GaNb4S8 (F-43m) by OFR2 -> a-axis length 9.971 Å; vs observed: a = 9.987 Å (50 K, diffraction)
witherite (BaCO3) (Pnma) by r2SCAN meta-GGA -> a-axis length 6.406 Å, cell parameter along the b axis 5.331 Å, c lattice constant 8.943 Å; vs observed: a = 6.428, b = 5.313, c = 8.896 Å (diffraction, on the paper's own axes)